Computed values

Task: estimate the r²SCAN+D3 result for hexagonal gallium monosulfide.
Answer: bulk elastic modulus 36 GPa
When it is measured, the bulk modulus is 37 GPa.

Task: estimate the PBEsol, harmonic, on the crystal relaxed again in that result for T′-neodymium copper oxide (remark: without LO-TO splitting).
Answer: maximum zone-center phonon frequency (no LO-TO splitting) 513 cm-1
In experiments on it, the highest zone-centre phonon is 511 cm⁻¹ (tetragonal T' structure, single crystal, infrared reflectivity).

Task: estimate the BLYP result for β-sodium ferrite.
Answer: ΔEf -1.70 eV per atom
As measured, it has a formation enthalpy of -698.3 kJ/mol (orthorhombic, 298 K).

Q: What does HSE give for Cs2HgSn3Se8 in P212121 (after r2SCAN+rVV10 structural relaxation)?
A: The calculated Eg^dir is 1.88 eV.
When Cs2HgSn3Se8 (P212121) is measured, the band gap is 1.96 eV (orthorhombic).

Q: What does optB86b-vdW give for monoclinic neodymium(III) phosphate?
A: The elastic stiffness constant C33 is 202 GPa, the elastic stiffness constant C44 is 55.9 GPa and the elastic stiffness constant C66 is 52.4 GPa.

Q: What does optB86b-vdW give for LuCoC2 in Amm2?
A: The local spin moment on Co is 0.00 μB.

Task: estimate the r²SCAN result for CrB in Cmcm.
Answer: lattice parameter a 2.904 angstrom
Measurements on it find a = 2.969, b = 7.858, c = 2.932 Å (diffraction, on the paper's own axes).

Task: estimate the HSEsol result for TmAu3 in Pmmn.
Answer: lattice parameter a 4.918 angstrom, b 6.014 angstrom and lattice constant c 5.028 angstrom
In the lab, TmAu3 (Pmmn) shows a = 5.068, b = 6.03, c = 4.93 Å (diffraction, on the paper's own axes).

Task: estimate the rev-vdW-DF2 result for filled skutterudite CeOs4P12.
Answer: lattice parameter a 8.106 angstrom
In experiments on it, a = 8.063 Å (filled skutterudite, LaFe4P12 type).

Task: estimate the AM05 result for nickelous oxide in Fm-3m.
Answer: elastic stiffness constant C33 381 GPa, elastic stiffness constant C44 50.4 GPa and elastic stiffness constant C66 50.4 GPa
Experimentally, NiO (Fm-3m) has a C44 of 105 GPa.

Q: What does optB88-vdW give for gadolinium orthoaluminate perovskite?
A: The cell volume per atom is 10.5 A^3/atom.
In the lab, it shows a volume of 10.38 Å³/atom (295 K, diffraction).

Q: What does rev-vdW-DF2 give for hcp thulium in P63/mmc?
A: The cell volume per atom is 29.2 A^3/atom.
As measured, Tm (P63/mmc) has a volume of 30.10 Å³/atom (diffraction).

Q: What does HSE06+D3 give for potassium metaborate in R-3c?
A: The lattice parameter a is 12.695 angstrom and the lattice constant c is 7.100 angstrom.
In the lab, it shows a = 12.77, c = 7.35 Å.

Q: What does GGA-PBE give for NaInSe2 in R-3m?
A: The lattice parameter a is 4.039 angstrom and the lattice constant c is 21.173 angstrom.
Experimentally, it has a = 3.972, c = 20.89 Å (powder, X-ray diffraction).

Task: estimate the PBE+D3 result for zinc monoselenide.
Answer: cell volume per atom 22.6 A^3/atom
When it is measured, the volume is 22.55 Å³/atom (diffraction).

Q: What does r²SCAN+U give for perovskite YTiO3 in Pnma?
A: The calculated bandgap is 1.20 eV.
In experiments on it, the band gap is 1.0 eV (perovskite, Mott insulator).

Task: estimate the LAK result for zinc blende ZnS.
Answer: bulk elastic modulus 76 GPa
Experimentally, ZnS (F-43m) has a bulk modulus of 77 GPa (zincblende, low-temperature limit).

Q: What does GGA-PBEsol give for calcium diiodide in P-3m1?
A: The cell volume per atom is 40.3 A^3/atom.

Task: estimate the PET-OMAD, harmonic, on a structure that the potential relaxed and DFT didn't result for 3C-aluminium nitride (remark: without LO-TO splitting).
Answer: maximum zone-center phonon frequency (no LO-TO splitting) 647 cm-1
In experiments on AlN (F-43m), the highest zone-centre phonon is 646 cm⁻¹ (film, infrared spectroscopic ellipsometry).

Task: estimate the GGA-PBEsol result for C-type gadolinium sesquioxide.
Answer: ΔEf -3.54 eV per atom
Measurements on Gd2O3 (Ia-3) find a formation enthalpy of -434 kcal/mol (298 K).

Task: estimate the GGA-PBEsol result for europium(III) tungstate in C2/c.
Answer: lattice parameter a 7.694 angstrom, b 11.370 angstrom, lattice constant c 11.456 angstrom and unit cell parameter beta 109.57 degrees

Q: What does PET-OMATPES (a learned potential that was trained on r²SCAN), at its own relaxed structure and not DFT's give for tetragonal strontium tungsten oxide?
A: The ΔEf is -2.84 eV per atom.
In the lab, SrWO4 (I41/a) shows a formation enthalpy of -398.3 kcal/mol (298 K).

Q: What does rev-vdW-DF2 give for YTe3 in Cmcm?
A: The ΔEf is -0.95 eV per atom.

Task: estimate the revPBE result for sodium iridate in C2/m.
Answer: lattice parameter a 5.578 angstrom, b 9.649 angstrom, lattice constant c 5.720 angstrom and unit cell parameter beta 109.47 degrees
When Na2IrO3 (C2/m) is measured, a = 5.43, b = 9.4, c = 5.61 Å (single crystal, single-crystal XRD, on the paper's own axes).

Q: What does r²SCAN give for zinc monoxide?
A: The electronic contribution to the dielectric constant is 4.37.
Measurements on ZnO (P63mc) find an electronic permittivity of 3.75 (wurtzite).

Q: What does r²SCAN give for Cu3CdTi4O12 in Im-3 (remark: in its own antiferromagnetic order)?
A: The magnetization M is 0.00 Bohr magnetons per atom.

Q: What does revTPSS give for rock salt chromium(III) nitride in Fm-3m (remark: in its own antiferromagnetic order)?
A: The magnetization M is 0.00 Bohr magnetons per atom.

Task: estimate the evGW0 result for osmium diantimonide in Pnnm (with r2SCAN cell and atomic positions).
Answer: calculated Eg^dir 1.12 eV

Task: estimate the revPBE result for rhombohedral diantimony tritelluride in R-3m (remark: it relaxed far from the starting structure; the highest polar mode's).
Answer: zone-center TO phonon frequency 155 cm-1

Task: estimate the revTPSS result for lawrencite (iron dichloride) (remark: it relaxed far from the starting structure).
Answer: lattice parameter a 3.506 angstrom and lattice constant c 22.305 angstrom
Experimentally, it has a = 3.593, c = 17.6 Å (CdCl2 type, 298 K).

Task: estimate the revPBE+D3 result for Ba3V4O13 in C2/c (remark: of the electrons alone, at long wavelengths).
Answer: optical index n 1.86 and linear birefringence 0.0560

Task: estimate the HSE06+D3 result for haydeeite (Cu3Mg(OH)6Cl2).
Answer: ΔEf -1.18 eV per atom